Calculated properties

According to r2SCAN+SOC, SrCaSn2S4 (space group P2/m) has an atomic volume of 25.4 Å³/atom. When KLiTe (P4/nmm) is measured, the volume is 30.12 Å³/atom (diffraction). At the WC level, hexagonal KLiTe (space group P-6m2) shows an atomic volume of 31.4 Å³/atom. When unstrained SiO2 (P3121) is measured, the volume is 12.62 Å³/atom (diffraction). At the GGA-PBEsol level, monoclinic SiO2 (space group C2) (+0.75% uniaxial strain along [100]) shows an atomic volume of 17.2 Å³/atom. At the r²SCAN level, tetragonal Y2SbSe (space group P4/mmm) shows an atomic volume of 27.1 Å³/atom. According to PET-OMAD-S (machine-learned potential), AgBSe2 (space group I-42d) has an atomic volume of 18.6 Å³/atom. At the r²SCAN level, monoclinic Ag2Au2SnPbO4 (space group C2) shows an atomic volume of 17.4 Å³/atom. At the PET-OMat-S (machine-learned potential) level, tetragonal WRu2Ni (space group I4/mmm) shows an atomic volume of 13.7 Å³/atom. According to GGA-PBEsol, rhombohedral Rb3NbSeTe3 (space group R3m) (+1.2% biaxial strain in the (0001) plane) has an atomic volume of 40.6 Å³/atom. According to r²SCAN, GdBr2I (space group Cmcm) has an atomic volume of 33.5 Å³/atom. Experiment gives SiC (R3m) a volume of 10.36 Å³/atom (diffraction). At the GGA-PBEsol level, tetragonal SiC (space group P4_2/mnm) shows an atomic volume of 10.8 Å³/atom. At the BEEF-vdW level, cubic CuIn2 (space group Fm-3m) shows an atomic volume of 22.7 Å³/atom. Experiment gives unstrained Ba2LaNbO6 (C2/m) a volume of 15.61 Å³/atom (300 K, diffraction). According to r²SCAN, monoclinic Ba2LaNbO6 (space group C2/m) (+1% uniaxial strain along [010]) has an atomic volume of 16.3 Å³/atom. According to optB88-vdW, cubic TiV2Mo (space group Fm-3m) has an atomic volume of 14.6 Å³/atom. According to GGA-PBEsol, tetragonal Mg2CoAg (space group P4/mmm) has an atomic volume of 15.4 Å³/atom. At the r²SCAN level, AcAlF6 (space group R-3m) (at 8 GPa) shows an atomic volume of 11.5 Å³/atom. According to optB86b-vdW, tetragonal CuAg2In (space group I4/mmm) has an atomic volume of 16.9 Å³/atom.